DFT results

| Formula | Symmetry | Case | Method | Result | lab value |
|---|---|---|---|---|---|
| CaMg6Ga2 | P4/mmm, #123 | - | r²SCAN | formation energy from the elements -0.19 eV/atom | - |
| α-tetraselenium tetranitride | - | - | r2SCAN+rVV10 | rigidity modulus 8 GPa; Young's modulus 20 GPa | - |
| Sr24Hf5VO36 | P-1, #2 | - | r2SCAN0 | formation energy from the elements -3.19 eV/atom | - |
| Cr5N6 | P6_3/mcm, #193 | Zn_i | r²SCAN | ΔV_rel(Zn_i) 12.2 Å^3; change in total magnetization of the cell upon insertion of one Zn atom 2 Bohr magnetons | - |
| LaI2F | P6_3/mmc, #194 | - | r2SCAN+rVV10 | rigidity modulus 14 GPa; Young's modulus 36 GPa | - |
| LiCu2Si | Fm-3m | (110) surface | r²SCAN | r2SCAN E_ads(H2, molecular) -0.08 eV | - |
| U2RhGa3 | P6_3/mmc, #194 | - | r²SCAN | average energy of a set of vacancies 1.51 eV | - |
| CuHf6N4 | P-3m1, #164 | (01-13)-oriented surface | r²SCAN | surface energy σ 1.72 J m-2 | - |
| manganese tellurite (MnTeO3) | Pnma, #62 | (001)-oriented surface | r2SCAN+U | H2O adsorption energy (ΔE_ads) at a cationic metal or metalloid center -0.61 eV; CO adsorption energy (ΔE_ads) at a cationic metal or metalloid center -0.20 eV; CO adsorption energy minus H2O adsorption energy on a metal/metalloid cation 0.41 eV | - |
| Bi2Te3-type indium(III) telluride | R-3m, #166 | (0001)-oriented surface | rev-vdW-DF2 | electron work function 5.44 eV | - |
| Ruddlesden-Popper Ba2ZrO4 | - | P_i | r²SCAN | change in total magnetization of the cell upon insertion of one P atom 1 Bohr magnetons | - |
| hcp holmium | - | - | r²SCAN | density ρ 8.62 g/cm^3; D(EF) 0.86 per eV per atom | density = 8.803 g/cm³ (hexagonal) |
| Ga2AlN3 | Cmc2_1, #36 | - | DD-r2SCANH with spin-orbit coupling | calculated band gap 4.69 eV | Ga2AlN3 (alloy, P63mc): band gap = 4.09 eV (film, photoluminescence peak) |
| La4Bi3 | I-43d | (111) surface | r2SCAN+rVV10 | surface energy σ 1.00 J m-2 | - |
| CuGaOS | P2_1/c, #14 | Ni_i | r2SCAN, against HSE06's band edges | depth of the donor charge transition level from the CBM 0.69 eV; depth of the defect's deepest level from the nearer band edge 0.64 eV | - |
| Ag2HgGeTeSe3 | P1, #1 | - | r²SCAN | bulk modulus B0 21 GPa | - |